compound; symmetry; case; method; result; experiment
MoSi2-type Au2Al; -; -; r2SCAN; "G 30 GPa; elastic modulus (E) 85 GPa"; -
IrTaTe4; C2/m; -; r²SCAN+rVV10; net magnetization 0.0 μB/atom; -
Fe2Ge; Cmcm; -; r2SCAN; enthalpy of formation 0.1 eV/atom; -
TlFeO3; Pnma; -; r²SCAN+U; volume per atom 11 Å³/atom; volume = 11.28 Å³/atom (diffraction)
Bi3Ni6S5; Cm; -; r²SCAN+rVV10; net magnetization 0.0 μB/atom; -
LuAg2Si2; I4/mmm; -; r2SCAN; theoretical energy band gap 0.0 eV; -
K3LuBr6; R-3c; -; r²SCAN+rVV10; enthalpy of formation -2.0 eV/atom; -
HoAuIn; P-62m; -; r2SCAN; volume per atom 22 Å³/atom; volume = 22.02 Å³/atom (diffraction)
Cu3Au-type Mg3In; -; (111) surface; r2SCAN; work function Φ 3.8 eV; -
half-Heusler ScPdSb; F-43m; -; r2SCAN; theoretical smallest valence-to-conduction band separation at the same k-point 1.22 eV; -
LiAgIn2Se4; I-4; -; r²SCAN+rVV10; net magnetization 0.0 μB/atom; -
CaThF6; Cmmm; -; r2SCAN; enthalpy of formation -4.4 eV/atom; -
zinc manganite; I4_1/a; -; r²SCAN+U; "D_calc 5.30 g/cm^3; energy relative to the most stable decomposition products 19 meV/atom"; ZnMn2O4 (hetaerolite, I41/amd): density = 5.23 g/cm³ (calculated from X-ray cell)
Li5Mn2CoP2H6; C2/m; -; r2SCAN; net magnetization 0.0 μB/atom; -
alpha-TeO2; P41212; start: r²SCAN; GW (G0W0 from r²SCAN); theoretical energy band gap 4.6 eV; optical gap = 3.75 eV (α)
CuNiF6; P-1; element: Li; r2SCAN; "average binding energy Eb of Li in the voids of the host lattice 5.69 eV/atom; average open-circuit voltage (OCV) for Li insertion 5.69 V; volume increase of the Li-filled structure relative to the unfilled host 11.1 %; incorporated Li content x (atoms/f.u.) 1; energy above competing phases after full Li insertion 28 meV/atom"; -
Mg2ZnP2; Pbcn; -; r2SCAN; theoretical smallest valence-to-conduction band separation at the same k-point 0.92 eV; -
Ag2In2Te3S; C2; -; HSE06; "theoretical smallest valence-to-conduction band separation at the same k-point 1.06 eV; D_calc 5.65 g/cm^3; energy relative to the most stable decomposition products 17 meV/atom"; -
RbTiCl3; P-6m2; -; PBE; enthalpy of formation -1.7 eV/atom; RbTiCl3 (phase not stated): formation enthalpy = -246.6 kcal/mol
LaFeO4; I4_1/amd; -; r2SCAN; theoretical smallest valence-to-conduction band separation at the same k-point 0.87 eV; -
Ca2PoBr2; R-3m; -; rev-vdW-DF2; energy relative to the most stable decomposition products 21 meV/atom; -
Fr2TlLuCl6; Fm-3m; -; HSEsol; enthalpy of formation -2.1 eV/atom; -
ScVN2Cl2; P21/m; -; PBE; "D_calc 2.66 g/cm^3; energy relative to the most stable decomposition products 210 meV/atom; cohesive energy 5.18 eV/atom"; -
NaMnWCl6; R3; -; r2SCAN; magnetization μ_0M (r2SCAN) 0.11 T; -